Computed values

[DFT (PBEsol)] rocksalt yttrium nitride: volume = 14.3 A^3/atom [expt.: volume = 14.65 Å³/atom (diffraction)]
[DFT (PBE)] Al6P5As (P3m1), at 3 GPa: m_e* = 0.32 m₀
[PBE+D3(BJ)] CuYCl4 (P2/m) (remark: doubtful): m_e* = 1.34 m₀
[DFT (PBE)] CdZn4S4Se (R3m), +1.5% equibiaxial strain in (0001), other strain components zero: m_e* = 0.14 m₀
[DFT (PBEsol)] In2Ga5AlP8 (P3m1), +2% uniaxial strain along [1-100]: volume = 21.6 A^3/atom
[MACE-MPA-0 (machine-learned potential)] CaSrZr2O6 (P4/mmm): volume = 14.6 A^3/atom
[DFT (PBE)] spinel zinc thiochromite (Fd-3m), uniaxial strain ε = -1% along [001]: volume = 18.0 A^3/atom [expt.: unstrained ZnCr2S4 (Fd-3m): volume = 17.72 Å³/atom (diffraction)]
[DFT (PBE)] ScFeRh (Imma), +3% biaxial strain in the (001) plane: volume = 15.9 A^3/atom
[GLLB-SC] gallium aluminum oxide GaAlO3 (Cm), -3% (010) biaxial strain: m_e* = 0.37 m₀
[PET-MAD-S 1.6 (machine-learned potential)] In3AlAs4 (Cm): volume = 26.9 A^3/atom
[MACE-MPA-0+D3(BJ) (machine-learned potential)] hafnium germanate (HfGeO4) (Cmmm), +5.4% [001]/[100] shear strain (remark: without LO-TO splitting): highest optical phonon frequency at Γ = 785 cm-1
[rVV10] 2H-tungsten diselenide: stiffness matrix element C33 = 56.17 GPa, stiffness matrix element C44 = 14.32 GPa, Poisson's ratio (Voigt–Reuss–Hill average) = 0.232 [expt.: WSe2 (2H, P63/mmc): C33 = 52.1 GPa (few layers, 300 K, Raman spectroscopy with linear chain analysis), C44 = 18.6 GPa (few layers, 300 K, Raman spectroscopy with linear chain analysis)]
[PET-MAD-S 1.6 (machine-learned potential)] lithium lead phosphide LiPbP (P42/mmc): volume = 26.2 A^3/atom
[AM05] Nb-W compound NbW (Cmmm): average DOS within approximately ±0.4 eV of the Fermi level = 0.694 states/eV per atom
[LAK] Ag-Cu-Al compound AgCu4Al5 (C2/m): average DOS within approximately ±0.2 eV of the Fermi level = 0.196 states/eV per atom
[DFT (PBE)] VMoO5 (I4mm), on the lattice of HfMoO5: average DOS within approximately ±0.2 eV of the Fermi level = 0.381 states/eV per atom
[DFT (r2SCAN)] K2Sr8Si3S5 (Fmm2): volume = 30.2 A^3/atom
[DFT (PBEsol)] Cu2ZnHfS4 (I-4), +1% uniaxial strain along [110]: m_e* = 0.58 m₀
[rev-vdW-DF2] olivine lithium cobalt phosphate: formation enthalpy = -1.98 eV atom⁻¹
[PET-MAD-S 1.6 (machine-learned potential)] ordered Ga0.6Al0.4Sb (R3m), +1.5% (0001) biaxial strain: volume = 29.8 A^3/atom
[DFT (PBEsol)] strontium lead aluminum telluride SrPbAl4Te8 (P422): reciprocal of the direction-averaged inverse hole effective mass = 0.582 m₀
[PET-MAD-S 1.6 (machine-learned potential)] lithium mercury carbide LiHgC12 (P6/mmm): stiffness matrix element C11 = 544.4 GPa, stiffness matrix element C12 = 114.0 GPa, stiffness matrix element C13 = -11.88 GPa, stiffness matrix element C33 = 11.16 GPa, stiffness matrix element C44 = -2.65 GPa
[DFT-LDA] titanium aluminum carbide 312 MAX phase, -1% (0001) biaxial strain (remark: doubtful: the average over energy may be far from the value at the Fermi level itself, and can even change the other way): average DOS within approximately ±0.4 eV of the Fermi level = 0.337 states/eV per atom
[PET-OMat-S (machine-learned potential)] BaFCl (P4/nmm), -0.5% (100) biaxial strain: energy relative to the unstrained structure = 0.287 meV per atom, average of the two in-plane principal stresses (tension taken as positive) = -0.377 GPa
[PET-MAD-S 1.6 (machine-learned potential)] Zr-Zn compound ZrZn3 (Pm-3m), fixed ZrHg3 cell: bulk modulus K = 34 GPa
[HSE06@PBE] theta-alumina (C2/m), at 10 GPa: calculated minimum direct band gap = 7.170 eV [expt.: Al2O3 (alpha (corundum), R-3c) at ambient pressure: optical gap = 8.7 eV (optical absorption)]
[DFT (PBEsol)] titanium molybdenum chromium nitride TiMo4Cr3N8 (P3m1), at 6 GPa: volume = 8.9 A^3/atom
[DFT (PBE)] TlCuO (Pmmm): maximum phonon frequency at Γ (simulation cell) = 712.2 cm-1
[GFN1-xTB (tight binding)] tungsten molybdenum rhenium sulfide W2MoReS8 (P3m1), -0.8% (0001) biaxial strain (remark: doubtful: it relaxed to a cell whose proportions differ from the given one's by over 8%): volume = 17.0 A^3/atom
[SevenNet-0 (machine-learned potential)] barium strontium hafnium oxide BaSrHf2O6 (Amm2), +1% (001) biaxial strain: energy relative to the unstrained structure = 2.833 meV per atom, average of the two in-plane principal stresses (tension taken as positive) = 3.082 GPa
[SevenNet-l3i5 (machine-learned potential)] ordered W0.75Mo0.25O3 (I4mm), +2.4% (001) biaxial strain: volume = 14.9 A^3/atom
[MACE-MPA-0 (machine-learned potential)] potassium cobalt nickel fluoride K2CoNiF6 (P4/mmm), +0.5% (001) biaxial strain: volume = 14.0 A^3/atom